Simulation summary

Compound; Space group; Case; Method; Remark; Result; expt.
Ag₂Au₄Ca; I4/mmm, #139; neutral Ag self-interstitial, 28-atom host supercell, chemical potentials taken from the elemental phases; PBEsol; -; energy of formation 2.4 eV; -
RhNiP; P4/nmm; (100) surface, 3.5 Å film; BEEF-vdW; -; calculated band-gap energy 0.0 eV; -
AuNiSr₃; C2/m, #12; -; PBEsol; without LO-TO splitting; maximum zone-center phonon frequency (no LO-TO splitting) 291 cm⁻¹; -
rubidium tetrachloroaurate; C2/c, #15; Br replacing Cl (4-fold site), on 1 of 24 sublattice sites; HSE06; -; "calculated largest energy gap near the Fermi level 3.189 eV; calculated energy of the lowest unoccupied state relative to the highest occupied state 3.189 eV"; undoped RbAuCl4 (layered ABX4 type, monoclinic, C2/c): optical gap 2.37 eV (powder absorption spectroscopy)
GaInPSb; Pmm2, #25; (100)-oriented surface, 18.9-Å-thick slab; rev-vdW-DF2; -; ionisation energy 4.5 eV; -
Al₂BIr₆; -; (111) surface slab, with a thickness of about 9 Å, orientation given in the ordered crystal's own axes; HSEsol; -; work function φ 5.4 eV; -
Al₃CuNiPt₃; R3, #146; neutral Pt on the Ni site, 32-atom host supercell, chemical potentials taken from the elemental phases; MACE-MPA-0 (machine-learned potential); -; energy of formation -0.9 eV; -
NbPd₆Zn; P4/mmm, #123; neutral vacant Nb site, 32-atom host supercell, chemical potentials taken from the elemental phases; r²SCAN+rVV10; -; energy of formation 3.8 eV; -
AlV₅; Cmmm, #65; (100)-oriented surface, 6.4-Å-thick slab; BEEF-vdW; doubtful: it includes the strain energy of another functional's geometry; E_surf 2.5 J/m^2; -
AsGeMgSb; I2₁2₁2₁, #24; -; mBEEF; -; hole eff. mass (directional harmonic avg.) 0.163 m_0; -
V12CuGe3; Pmmm; neutral V vacancy (site 1 of 5), 32-atom cell; SOGGA11; -; density of states within about 0.4 eV of the Fermi energy 1.186 states/eV per atom; -
ReSTe; F-43m; Cu substituting for Re, 1 in 16; r2SCAN; -; "unit-cell parameter a 10.18 Å; mean dopant-site bond length (CN = 3) 2.384 Å; change in average atomic volume 1.242 %"; -